Calculated properties

When PbCaTi2O6 (space group Pmm2, #25) is calculated with PBEsol, the computed maximum bandgap in the neighbourhood of the Fermi energy is 2.315 eV and the computed energy of the lowest unoccupied state relative to the highest occupied state is 2.315 eV.
When Br_Na^0 in NaBiF2Br2 (space group P4mm, #99) (+2% biaxial strain in the (001) plane, 24-atom supercell) is calculated with LDA (remark: doubtful: the k-points may have missed a band edge, or a crossing of bands), the computed maximum bandgap in the neighbourhood of the Fermi energy is 0.434 eV.
When Mg7ZnS8 (space group Cmmm, #65) is calculated with PBE, the computed maximum bandgap in the neighbourhood of the Fermi energy is 1.824 eV and the computed energy of the lowest unoccupied state relative to the highest occupied state is 1.824 eV.
We ran HSE06 on CaZnF4 (space group C2/c) and found that its computed maximum bandgap in the neighbourhood of the Fermi energy is 7.700 eV and its computed energy of the lowest unoccupied state relative to the highest occupied state is 7.700 eV.
When InAlO3 (space group R3m, #160) is calculated with PBE0+D3(BJ), the computed maximum bandgap in the neighbourhood of the Fermi energy is 4.381 eV and the computed energy of the lowest unoccupied state relative to the highest occupied state is 4.381 eV.
We ran HSE06 on F substituting for O (site 5 of 6) in MgSnO2 (space group Cm) (1 in 16) and found that its computed maximum bandgap in the neighbourhood of the Fermi energy is 1.270 eV, its computed energy of the lowest unoccupied state relative to the highest occupied state is 0.625 eV, its total magnetic moment per cell is 1 μ_B and its largest local magnetic moment (spin contribution) is 0.022 μ_B.
When Zn_In in InGaPAs (space group R3m, #160) (14.3% Zn-doped) is calculated with PBE, the computed maximum bandgap in the neighbourhood of the Fermi energy is 0.216 eV and the computed energy of the lowest unoccupied state relative to the highest occupied state is 0.000 eV.
Experimentally, undoped Si3N4 (amorphous) has a band gap of 5.0 eV (stoichiometric). We ran GFN1-xTB (tight binding) on C_N in willemite-II silicon nitride (12.5% C-doped) and found that its computed maximum bandgap in the neighbourhood of the Fermi energy is 3.826 eV and its computed energy of the lowest unoccupied state relative to the highest occupied state is 0.000 eV.
When N substituting for O (site 4 of 4) in RbKNb2O6 (space group Amm2) (8.33% N) is calculated with PBE0@PBE (remark: doubtful), the computed maximum bandgap in the neighbourhood of the Fermi energy is 2.848 eV.
We ran HSE06@PBE on Ge3Si3N8 (space group R-3m, #166) and found that its computed maximum bandgap in the neighbourhood of the Fermi energy is 3.926 eV and its computed energy of the lowest unoccupied state relative to the highest occupied state is 3.926 eV.
When a 2D slab of zirconium molybdate is calculated with HSE06@PBE, the computed maximum bandgap in the neighbourhood of the Fermi energy is 5.020 eV and the computed energy of the lowest unoccupied state relative to the highest occupied state is 5.020 eV.
When SrCu2O2 (I41/amd) is measured, the band gap is 3.3 eV (298 K). When SrCu2O2 (space group I41/amd, #141) is calculated with PBEsol+D3(BJ), the computed maximum bandgap in the neighbourhood of the Fermi energy is 1.792 eV and the computed energy of the lowest unoccupied state relative to the highest occupied state is 1.792 eV.
When undoped MgSiAs2 (I-42d) is measured, the band gap is 1.83 eV. We ran PBEsol on a neutral Mg-on-Si antisite in chalcopyrite MgSiAs2 (space group I-42d) (32-atom cell) (remark: doubtful: the moment doesn't fit the electron count, so bands are partly filled on this k-mesh) and found that its computed maximum bandgap in the neighbourhood of the Fermi energy is 1.038 eV and its computed energy of the lowest unoccupied state relative to the highest occupied state is 0.000 eV.
In the lab, GaAs (F-43m) shows a band gap of 1.43 eV (sphalerite, at Γ). We ran r2SCAN on zinc-blende gallium(III) arsenide (space group F-43m, #216) and found that its computed maximum bandgap in the neighbourhood of the Fermi energy is 0.915 eV and its computed energy of the lowest unoccupied state relative to the highest occupied state is 0.915 eV.
When V_S^0 in antifluorite disodium sulfide (cell size N_atoms = 48) is calculated with PBEsol, the computed maximum bandgap in the neighbourhood of the Fermi energy is 1.657 eV and the computed energy of the lowest unoccupied state relative to the highest occupied state is 1.048 eV.
When a neutral W-on-Mo antisite (next to 6 S) in W2Mo2S7Se (space group Pm) (24-atom cell) is calculated with HSE06@PBE, the computed maximum bandgap in the neighbourhood of the Fermi energy is 1.309 eV and the computed energy of the lowest unoccupied state relative to the highest occupied state is 1.309 eV.
Experiment gives BaTiO3 (P4mm) a band gap of 3.2 eV (undoped). We ran WC on a neutral O vacancy (next to 2 Ti) in BaTiO3 (space group Pm) (under -1% of biaxial strain in the (001) plane, 30-atom cell) (remark: doubtful: the moment doesn't fit the electron count, so bands are partly filled on this k-mesh) and found that its computed maximum bandgap in the neighbourhood of the Fermi energy is 1.997 eV and its computed energy of the lowest unoccupied state relative to the highest occupied state is 0.000 eV.
Measurements on undoped Ga0.25Al0.75As (alloy, F-43m) find a band gap of 2.0 eV (300 K, indirect, Schottky barrier photoresponse). When Cd_Al (site 3 of 3) in GaAl3As4 (space group R3m, #160) (1 of 12 replaced) is calculated with LDA (remark: doubtful), the computed maximum bandgap in the neighbourhood of the Fermi energy is 0.804 eV.
When a sheet of InSe is calculated with PBE0@PBE, the computed maximum bandgap in the neighbourhood of the Fermi energy is 3.031 eV and the computed energy of the lowest unoccupied state relative to the highest occupied state is 3.031 eV.
As measured, undoped MgO (Fm-3m) has a band gap of 7.8 eV (direct). When N substituting for O in MgO (space group Fm-3m) (1 in 16) is calculated with PBEsol+D3(BJ), the computed maximum bandgap in the neighbourhood of the Fermi energy is 3.886 eV and the computed energy of the lowest unoccupied state relative to the highest occupied state is 0.000 eV.
We ran WC on Ca3PI3 (space group Pm-3m, #221) and found that its computed maximum bandgap in the neighbourhood of the Fermi energy is 1.283 eV and its computed energy of the lowest unoccupied state relative to the highest occupied state is 1.283 eV.
When B_Si (site 7 of 10) in GeCSi10 (space group P1, #1) (1 of 30 replaced) is calculated with GFN1-xTB (tight binding), the computed maximum bandgap in the neighbourhood of the Fermi energy is 0.206 eV and the computed energy of the lowest unoccupied state relative to the highest occupied state is 0.000 eV.
As measured, Mg0.5Zn0.5O (alloy) has a band gap of 4.5 eV (film, metastable solid solution). When MgZnO2 (space group P-4m2, #115) is calculated with PBE0@PBE, the computed maximum bandgap in the neighbourhood of the Fermi energy is 4.492 eV and the computed energy of the lowest unoccupied state relative to the highest occupied state is 4.492 eV.
We ran PBEsol on a neutral Se interstitial in Na2SeO4 (space group Fddd) (28-atom cell) and found that its computed maximum bandgap in the neighbourhood of the Fermi energy is 2.434 eV and its computed energy of the lowest unoccupied state relative to the highest occupied state is 2.434 eV.
We ran LDA on Ga4Se3S (space group P3m1) and found that its computed maximum bandgap in the neighbourhood of the Fermi energy is 0.667 eV and its computed energy of the lowest unoccupied state relative to the highest occupied state is 0.667 eV.
When Cd3S2Se (space group P3m1) is calculated with BLYP, the computed maximum bandgap in the neighbourhood of the Fermi energy is 0.476 eV and the computed energy of the lowest unoccupied state relative to the highest occupied state is 0.476 eV.
We ran PBE+D3 on GaAlN2 (space group P3m1, #156) and found that its computed maximum bandgap in the neighbourhood of the Fermi energy is 2.624 eV and its computed energy of the lowest unoccupied state relative to the highest occupied state is 2.624 eV.
We ran PBE+D3(BJ) on Al3AsSb2 (space group P3m1, #156) and found that its computed maximum bandgap in the neighbourhood of the Fermi energy is 0.276 eV and its computed energy of the lowest unoccupied state relative to the highest occupied state is 0.276 eV.
When WMoSTe3 (space group P3m1) is calculated with PBE0@PBE, the computed maximum bandgap in the neighbourhood of the Fermi energy is 1.530 eV and the computed energy of the lowest unoccupied state relative to the highest occupied state is 1.530 eV.
We ran HSE06 on WMoSe3Te (space group P3m1, #156) and found that its computed maximum bandgap in the neighbourhood of the Fermi energy is 0.827 eV and its computed energy of the lowest unoccupied state relative to the highest occupied state is 0.827 eV.
When Al_i^0 in Al2GaP3 (space group P3m1, #156) (cell size N_atoms = 24) is calculated with LDA, the computed maximum bandgap in the neighbourhood of the Fermi energy is 0.442 eV and the computed energy of the lowest unoccupied state relative to the highest occupied state is 0.000 eV.
When Bi3InS3Se3 (space group Cm, #8) is calculated with HSE06, the computed maximum bandgap in the neighbourhood of the Fermi energy is 0.963 eV and the computed energy of the lowest unoccupied state relative to the highest occupied state is 0.963 eV.